Task: estimate the rVV10 result for C6H5NO3 (#11) (at 1 GPa).
Answer: mean atomic volume 9 Å^3/atom
In experiments on C6H5NO3 (P21/m) at ambient pressure, the volume is 9.91 Å³/atom (125 K, diffraction).

Q: What does rVV10 give for C10H6Cl2AuI4N2 (P-1) (-2% biaxial strain in the (001) plane)?
A: The mean atomic volume is 17 Å^3/atom.

Q: What does DFT-PBEsol give for chalcopyrite copper gallium telluride?
A: The mean atomic volume is 27 Å^3/atom.

Q: What does DFT-PBEsol give for WC (P63/mmc)?
A: The electronic DOS in a window of about ±0.2 eV centered on the Fermi energy is 0.280 states/eV per atom, the shear modulus (VRH average) is 260.8 GPa, the VRH-averaged elastic modulus E is 642.9 GPa, the relative energy E_rel vs. the WC-type polymorph is 204.9 meV per atom, the isotropic Poisson ratio (VRH) is 0.233 and the aggregate compressional wave velocity V_P is 6.915 km s⁻¹.
In the lab, WC (P-6m2) shows a shear modulus of 304 GPa (polycrystal, ultrasonic velocities to 14 GPa), a Young's modulus of 669 GPa (ceramic, 298 K, self-bonded sintered compact), a Poisson's ratio of 0.22 (298 K) and a longitudinal speed of sound of 7.18 km/s (ceramic, 98.5% dense, sound velocity measurement).

Task: estimate the DFT (r2SCAN) result for Cu3Se2 (R32) (+2.4% biaxial strain in the (0001) plane).
Answer: out-of-plane strain ε_⊥ for the (0001) orientation -2.765 %

Task: estimate the DFT (LDA) result for BaAuSeF (#129).
Answer: lowest optical phonon frequency at Γ (imaginary shown as negative) 19.71 cm⁻¹

Q: What does DFT (r2SCAN) give for K2SI3Br3 (#42)?
A: The median energy of optical transitions is 2.777 eV.

Task: estimate the DFT-PBEsol result for Ba8Sn3GeP8 (#1) (-1.6% biaxial strain in the (001) plane).
Answer: mean atomic volume 29 Å^3/atom

Q: What does SevenNet-0 (machine-learned potential) give for HfFe2Ge (Fm-3m)?
A: The shear modulus (VRH average) is 26.46 GPa, the VRH-averaged elastic modulus E is 75.68 GPa, the elastic stiffness c11 is 193.9 GPa, the elastic stiffness c12 is 173.0 GPa, the elastic stiffness c44 is 48.33 GPa and the isotropic Poisson ratio (VRH) is 0.430.

Task: estimate the PET-OMat-S (machine-learned potential) result for SrMnSb2 (#129) (+0.75% biaxial strain in the (001) plane).
Answer: strain energy E_s 0.652 meV per atom and average of the two in-plane principal stresses (tension taken as positive) 0.501 GPa

Task: estimate the DFT-PBEsol result for Mg4S2SeTe (#156) (-2% biaxial strain in the (0001) plane).
Answer: lowest optical phonon frequency at Γ (imaginary shown as negative) 31.24 cm⁻¹

Q: What does DFT (r2SCAN) give for Zr2TiPd2Ni2As4 (Pm) (-1.5% biaxial strain in the (001) plane)?
A: The distance from Ni to its farthest first-shell neighbor is 2.849 angstrom and the out-of-plane strain ε_⊥ for the (001) orientation is 1.249 %.

Q: What does hybrid DFT (HSE06) give for Fe4IrCoSi2 (#115)?
A: The computed band gap E_g is 0.0 eV.

Task: estimate the DFT (r2SCAN) result for Ru5Ir (#38).
Answer: electronic DOS in a window of about ±0.2 eV centered on the Fermi energy 0.713 states/eV per atom

Task: estimate the hybrid DFT (HSE06) result for Ba2GaSbO6 (#225).
Answer: formation energy from the elements -2.3 eV per atom

Task: estimate the r2SCAN+rVV10 result for C9H5N (#2).
Answer: mean atomic volume 11 Å^3/atom
When it is measured, the volume is 11.28 Å³/atom (120 K, diffraction).

Task: estimate the r2SCAN+D3(BJ) result for VPt3Se6Te2 (P3m1) (+1% uniaxial strain along [11-20]).
Answer: mean atomic volume 22 Å^3/atom

Q: What does DFT-PBEsol give for Bi3MnFeSb3O14 (#166) (remark: not the ground state)?
A: The formation energy from the elements is -1.4 eV per atom.

Task: estimate the PET-OMat-S (machine-learned potential) result for MgY2Ag (#225) (remark: without LO-TO splitting).
Answer: highest Γ-point phonon frequency 221 cm⁻¹

Q: What does r2SCAN+SOC give for AgSmSe2 (#166)?
A: The net magnetization is 1.3 μ_B/atom.

Task: estimate the OFR2 result for Nb4MnCrB4 (#83).
Answer: electronic DOS in a window of about ±0.2 eV centered on the Fermi energy 0.384 states/eV per atom

Task: estimate the BEEF-vdW result for permingeatite (Cu3SbSe4).
Answer: computed band gap E_g 0.0 eV
Experiment gives it a band gap of 0.31 eV (298 K).

Task: estimate the HSE03 result for BaSr3Pd (I4mm).
Answer: electronic DOS in a window of about ±0.2 eV centered on the Fermi energy 0.678 states/eV per atom, shear modulus (VRH average) 9.63 GPa, VRH-averaged elastic modulus E 23.57 GPa, elastic stiffness c11 31.46 GPa, elastic stiffness c12 9.62 GPa and elastic stiffness c13 7.21 GPa

Q: What does DFT-PBEsol give for IrCo5Ag2 (Amm2)?
A: The mean atomic volume is 13 Å^3/atom.

Q: What does DFT (r2SCAN) give for MnCoSn2 (P6/mmm) (spins parallel) (remark: doubtful: the run may have ended in a false, metastable or unconverged electronic or spin state)?
A: The maximum atom-resolved spin moment is 2.922 Bohr magnetons.

Task: estimate the LDA (VWN) result for Fe3GaN (Cmcm).
Answer: electronic DOS in a window of about ±0.2 eV centered on the Fermi energy 0.916 states/eV per atom, spin polarisation of the electronic states near the Fermi level -56.15 % and maximum atom-resolved spin moment 1.749 Bohr magnetons

Task: estimate the HISS result for Ti4Rh4As3P (#6).
Answer: computed band gap E_g 0.0 eV

Q: What does rSCAN give for CaYB2O6 (R-3) (remark: doubtful: the average over energy may be far from the value at the Fermi level itself, and can even change the other way)?
A: The electronic DOS in a window of about ±0.2 eV centered on the Fermi energy is 0.711 states/eV per atom.

Q: What does r2SCAN+D3(BJ) give for C2H6N4Se2 (#14) (+1.5% biaxial strain in the (001) plane, other dimensions held)?
A: The computed minimum direct band gap is 1.516 eV.

Q: What does DFT (LDA) give for Fe2NiAl3 (#123)?
A: The mean atomic volume is 11 Å^3/atom.

Task: estimate the HLE16 result for Ca2TeCl2 (P-3m1).
Answer: ε_∞ (isotropic average) 3.798, orientationally averaged refractive index in the long-wavelength limit 1.949 and birefringence Δn (n_e − n_o) -0.136

Task: estimate the DD-r2SCANH result for As2TeSeBr2 (#6).
Answer: computed band gap E_g 1.4 eV